Calculated properties

HSE06 predicts that β-gallium oxide hydroxide has a computed bandgap of 5.21 eV. As measured, GaO(OH) (Pnma) has a band gap of 5.27 eV (film).

HSE06+SOC gives the InxAl1−xAs (x = 0.5)/InxGa1−xAs (x = 0.5625) heterojunction, coherently strained to (001)-oriented InP a ΔEc (second layer relative to the first layer) of -0.533 eV, a ΔEv (first layer relative to the second layer) of -0.296 eV, a computed Eg(first layer) of 1.43 eV and a computed Eg(second layer) of 0.601 eV.

r2SCAN+rVV10 predicts that Fm-3m Rh(111) on Fm-3m NaI(100) has a d_min (film–substrate) of 2.74 Å and an interfacial dipole of 1.97 eV.

r2SCAN+rVV10 with HSE06 band edges gives Sb(0001) bonded to X1 oxyorthosilicate-structured La2SiO5(−101) a barrier height ΦBn of 3.65 eV.

r²SCAN gives the (001) surface of Ba2IrO4 (I4/mmm) a WF of 1.92 eV.

r2SCAN+rVV10 predicts that Pmc2_1 AlInN2(100) [wurtzite (11-20)]/I-4 ZnGa2Se4(100) has a work of separation per unit area of 0.483 J/m2, a d_min (film–substrate) of 2.51 Å and an interfacial dipole of 0.534 eV.

r2SCAN+rVV10 predicts that F-43m AgI(110)/Fd-3m Ge(110) has a work of separation per unit area of 0.751 J/m2, a d_min (film–substrate) of 2.57 Å and an interfacial dipole of 0.518 eV.

r2SCAN+rVV10 with HSE06 band edges gives a Pm-3m TbMg(100)/I-4 ZnGa2S4(100) stack (remark: this method failed a lab check: a barrier's change between two metals on one substrate; 4f levels left out) a barrier height ΦBn of 1.22 eV and a barrier height ΦBp of 2.35 eV.